Simulation summary

## Ti₅Nb₂NiSi₈ (space group #6), -1% biaxial strain parallel to (001)
optB86b-vdW results
N(E) within ~0.4 eV of EF: 0.474 states/eV per atom

## ordered Si₀.₅Ge₀.₅ (space group #156), under +1.5% shear between [11̄00] and [0001]
Tersoff (force field) results
energy difference ΔE with respect to the unstrained lattice: 0.766 meV atom⁻¹
shear stress: 0.769 GPa

## ordered Cs₀.₅Rb₀.₅Cl₀.₅I₀.₅ (space group #99), -1.2% biaxial strain parallel to (001)
MACE-MPA-0 (machine-learned potential) results
energy difference ΔE with respect to the unstrained lattice: 0.940 meV atom⁻¹
mean biaxial stress (tension positive): -0.278 GPa

## TbRhSi₃ (space group #107), +1.5% biaxial strain parallel to (001)
CHGNet 0.3.0 (machine-learned potential) results
mean atomic volume: 17.2 Å3/atom

## Li₂AgAl (space group #225)
PET-OMat-S (machine-learned potential) results
mean atomic volume: 15.4 Å3/atom
experimental value: Li2AgAl (F-43m): volume = 16.00 Å³/atom (diffraction)

## TaWMoP₃ (space group #156)
DFT-PBE results
N(E) within ~0.2 eV of EF: 0.449 states/eV per atom

## TiSiC₂ (space group #156)
PET-MAD-S 1.6 (machine-learned potential) results
remark: without LO-TO splitting
highest Γ-point phonon frequency: 870 cm⁻¹

## ordered Mg₀.₂₅Cd₀.₂₅Hg₀.₅S (space group #25), keeping the MgCdHg₂Se₄ lattice
HSE06@PBE results
theoretical minimum direct band gap: 1.282 eV